How well do first-principles methods describe KRh2P2 (I4/mmm)?

### Lattice constant c
| source | value | notes |
|---|---|---|
| PBEsol | 12.91 Å | calculated |
| r2SCAN | 13.13 Å | calculated |
| lab | 12.986 Å | - |

### Lattice constant a
| source | value | notes |
|---|---|---|
| r2SCAN | 3.9 Å | calculated |
| PBEsol | 3.879 Å | calculated |
| lab | 3.884 Å | diffraction |

### Volume
| source | value | notes |
|---|---|---|
| HSE06 | 20 Å³/atom | calculated |
| vdW-DF3-opt2 | 19.53 Å³/atom | calculated |
| HISS | 19.86 Å³/atom | calculated |
| r²SCAN+SOC | 19.97 Å³/atom | calculated |
| r²SCAN+rVV10 | 19.57 Å³/atom | calculated |
| PET-OMAD-S (machine-learned potential) | 19.41 Å³/atom | calculated |
| WC | 19.44 Å³/atom | calculated |
| LDA | 18.67 Å³/atom | calculated |
| PBEsol | 19.4 Å³/atom | calculated |
| HSEsol | 19.39 Å³/atom | calculated |
| rVV10 | 20.27 Å³/atom | calculated |
| r2SCAN | 20.01 Å³/atom | calculated |
| r²SCAN+D3(BJ)-ATM | 19.57 Å³/atom | calculated |
| PBE | 20.46 Å³/atom | calculated |
| lab | 19.59 Å³/atom | diffraction |